DFT results

Calculations on InGaAl2O6 [Cm] with DFT (PBE) yield a formation energy of -2.3 eV per atom.

As measured, HfMn2 (P63/mmc) has a formation enthalpy of -61 kJ/mol (give or take 0.021, by direct synthesis calorimetry). With SevenNet-0 (machine-learned potential), we obtain for HfMn₂ [P6₃/mmc, no. 194] a formation energy of -0.3 eV per atom.

Calculations on Ti₂Mo₃ [C2/m, no. 12] with RPBE (remark: doubtful: it includes the strain energy of another functional's geometry) yield a formation energy of 0.0 eV per atom.

Experimentally, ZnSe (F-43m) has a formation enthalpy of -163 kJ/mol, or -0.8447 eV/atom (298 K). Calculations on cubic zinc monoselenide with PBE+D4 (remark: doubtful: it includes the strain energy of another functional's geometry) yield a formation energy of -0.7 eV per atom.

With optB86b-vdW, we obtain for Sn4SeS7 [P3m1] (remark: doubtful: it includes the strain energy of another functional's geometry) a formation energy of -0.5 eV per atom.

Calculations on Sb₈Se₅S₇ [Pm, no. 6] with PBEsol+D3 (remark: doubtful: it includes the strain energy of another functional's geometry) yield a formation energy of -0.3 eV per atom.

With PET-OMat-S (machine-learned potential), we obtain for Ta₅MoC₆ [C2/m, no. 12] a formation energy of -0.5 eV per atom.

With PET-OMat-S (machine-learned potential), we obtain for BVS₄ [I4̄, no. 82] a formation energy of -0.4 eV per atom.

Calculations on a sheet of TaRhTe2S2 with DFT (PBE) yield a formation energy of -0.6 eV per atom.

With DFT (PBEsol), we obtain for Ta₄Mo₂SiCN₄ [Imm2, no. 44] (remark: doubtful: it includes the strain energy of another functional's geometry) a formation energy of -0.6 eV per atom.

With PET-OMat-S+D3(BJ) (machine-learned potential), we obtain for CsPbBrCl₂ [P4/mmm, no. 123] a formation energy of -1.7 eV per atom.

Calculations on BiNbTe₄ [Imma, no. 74] with SevenNet-l3i5+D3(BJ) (machine-learned potential) yield a formation energy of -0.2 eV per atom.

Calculations on Ru2GeSi [P21] with LAK (remark: doubtful: it includes the strain energy of another functional's geometry) yield a formation energy of -0.4 eV per atom.

With DFT (PBEsol), we obtain for In₅P₂As₃ [R3m, no. 160] a formation energy of -0.2 eV per atom.

With PBE+D3, we obtain for Cu₂SnBi [P6̄m2, no. 187] (remark: doubtful: it includes the strain energy of another functional's geometry) a formation energy of 0.0 eV per atom.

Calculations on CaPbTi₂O₆ [I4̄2m, no. 121] with SevenNet-l3i5+D3(BJ) (machine-learned potential) yield a formation energy of -2.8 eV per atom.

With DFT (PBE), we obtain for a 2D sheet of InGa₇Se₅S₃ a formation energy of -0.6 eV per atom.

With r2SCAN meta-GGA, we obtain for Mn3Ni6InGa2 [P-3m1] (remark: doubtful: it includes the strain energy of another functional's geometry) a formation energy of -0.3 eV per atom.

With SevenNet-0 (machine-learned potential), we obtain for Cd₂GeSiO₆ [R3, no. 146] a formation energy of -1.7 eV per atom.

With PET-MAD-S 1.6+D3(BJ) (machine-learned potential), we obtain for a 2D sheet of InGaSeTe [Cm, no. 8] (number of layers: 1) a formation energy of -0.5 eV per atom.

Calculations on a 2D sheet of TiSSe [P3m1, no. 156] (number of layers: 1) with PET-OMAD-S (machine-learned potential) (remark: doubtful: it includes the strain energy of another functional's geometry) yield a formation energy of -1.2 eV per atom.

With PET-MAD-S 1.6 (machine-learned potential), we obtain for a 2D sheet of NbSnPtSe₆ a formation energy of -0.5 eV per atom.

Calculations on a 2D sheet of Bi₅SbTe₂Se₇ with PET-OMat-S (machine-learned potential) yield a formation energy of -0.3 eV per atom.

Calculations on Cu₃RhCo₂Al₆ [Cmmm, no. 65] with LAK (remark: doubtful: it includes the strain energy of another functional's geometry) yield a formation energy of -0.4 eV per atom.

With DFT-LDA, we obtain for Sn₂SiGeO₈ [Immm, no. 71] (remark: doubtful: it includes the strain energy of another functional's geometry) a formation energy of -2.2 eV per atom.

Calculations on GeScBiTe₄ [I4̄m2, no. 119] with DFT (PBEsol) yield a formation energy of -0.4 eV per atom.

With DFT (PBEsol), we obtain for TiMo [Cmmm, no. 65] (remark: doubtful: it includes the strain energy of another functional's geometry) a formation energy of -0.1 eV per atom.

Calculations on a 2D sheet of Bi₄Sb₂Se₉ with DFT (PBE) (remark: doubtful: it includes the strain energy of another functional's geometry) yield a formation energy of -0.3 eV per atom.

Measurements on VN (face centred cubic, Fm-3m) find a formation enthalpy of -218 kJ/mol, or -1.13 eV/atom. With DFT (PBE), we obtain for WC-type VN [P-6m2] a formation energy of -1.1 eV per atom.

Calculations on GeSiO₄ [I4̄, no. 82] with PBE+D3(BJ) (remark: doubtful: it includes the strain energy of another functional's geometry) yield a formation energy of -2.1 eV per atom.

With DFT (PBE), we obtain for TaSiC₂ [R3m, no. 160] a formation energy of 0.1 eV per atom.

Calculations on HfTiS2Se2 [P2/m] with PBE+D3(BJ) yield a formation energy of -1.4 eV per atom.